First-principles data

With PET-OMat-S (machine-learned potential), we obtain for Fe3CoPtNi (space group P3m1) (-0.75% biaxial strain in the (0001) plane) a strain energy of 1.518 meV per atom and a mean in-plane stress σ$_{∥}$ (positive = tensile) of -2.703 GPa.
With PBEsol, we obtain for a 2D form of ordered FeS$_{0.5}$Te$_{0.5}$ (remark: doubtful: a missing or small moment may come from starting with too little spin, or none) a mean density of states in a window of roughly ±0.2 eV centred on E$_{F}$ of 0.711 states/eV per atom.
With PET-OMat-S (machine-learned potential), we obtain for ZrPtGe (space group F$\bar{4}$3m) a lowest q = 0 optical phonon frequency ν$_{opt}$ (minus sign if imaginary) of 167.3 cm-1.
With MACE-MPA-0+D3(BJ) (machine-learned potential), we obtain for Al$_{2}$NP (space group P$\bar{6}$m2) a lowest q = 0 optical phonon frequency ν$_{opt}$ (minus sign if imaginary) of -300.7 cm-1.
With PW91, we obtain for alpha-Bi2O3 (space group P21/c) a calculated VBM–CBM gap of 2.33 eV. As measured, it has a band gap of 2.8 eV (α, monoclinic).
Calculations on fluorite-type MgF$_{2}$ with SevenNet-0 (machine-learned potential) yield a volume of 10.5 Å^3/atom. In experiments on MgF2 (P42/mnm), the volume is 10.87 Å³/atom (diffraction).
Calculations on CoRuSn4 (space group P4/mmm) with PBEsol (remark: without LO-TO splitting) yield a top zone-centre optical mode of 190 cm-1.
Calculations on CdSnO$_{3}$ (space group R32) (uniaxial strain ε = +2.25% along [1$\bar{1}$00]) with PBE yield a m$_{e}$* of 0.15 m_0.
Calculations on ordered MgS$_{0.5}$Se$_{0.5}$ (space group P$\bar{4}$m2) ((001) in-plane biaxial strain of +1.2%) with PBE (remark: without LO-TO splitting) yield a top zone-centre optical mode of 312 cm-1.
With revTPSS, we obtain for ordered Na$_{0.5}$Li$_{0.5}$S (space group P6$_{3}$/mmc) a volume of 19.6 Å^3/atom.
Calculations on Magnéli phase V$_{5}$O$_{9}$ ((001) in-plane biaxial strain of +1.6%) with PBEsol yield a cell parameter a of 5.525 Å, a b-axis lattice constant of 7.088 Å, a cell parameter along the c axis of 8.220 Å, a density of 4.737 g cm⁻³, a ⟨d$_{NN}$⟩ of 1.879 Å and a smallest first-neighbour distance of vanadium of 1.802 Å. Measurements on V5O9 (P-1) find a = 5.47 Å (four-circle X-ray diffraction, on the paper's own axes).
With PBE, we obtain for antiperovskite MgCCo$_{3}$ a density of 6.598 g cm⁻³, a ⟨d$_{NN}$⟩ of 2.042 Å, a cell parameter a of 3.771 Å and a mean bond length between the Co site and its 2 nearest neighbours of 1.886 Å. When it is measured, a = 3.802 Å (powder X-ray diffraction).
Calculations on the cesium bismuth niobium oxide CsBiNb2O7 (space group P4/mmm, no. 123) with MACE-MPA-0 (machine-learned potential) yield a VRH shear modulus G of 34.97 GPa, a Young's modulus E in the Hill approximation of 90.93 GPa, a second-order elastic constant C$_{11}$ of 195.8 GPa, a second-order elastic constant C$_{12}$ of 16.99 GPa, a second-order elastic constant C$_{13}$ of 46.03 GPa and a second-order elastic constant C$_{33}$ of 95.76 GPa.
Calculations on Na$_{2}$CoFeO$_{4}$ (space group P$\bar{3}$m1) with PBE (remark: doubtful) yield a mean density of states in a window of roughly ±0.2 eV centred on E$_{F}$ of 0.358 states/eV per atom and a degree of spin polarisation around E$_{F}$ of -9.36 %.
Calculations on HfPtS$_{4}$ (space group P2/m) with LDA (remark: doubtful: it includes the strain energy of another functional's geometry) yield a ΔE$_{f}$ of -1.02 eV per atom.
Calculations on MoSeTe (space group R3m) with r2SCAN yield a m$_{e}$* of 0.49 m_0.